First-principles data

* orthorhombic LaTaO₄, under uniaxial strain of -1% in the [010] direction: r2SCAN (remark: without LO-TO splitting) highest Γ-point phonon frequency 828 1/cm; vs observed: unstrained LaTaO4 (P21/c): highest zone-centre phonon 832 cm⁻¹ (polycrystal, 97.5% dense, infrared reflectivity fit)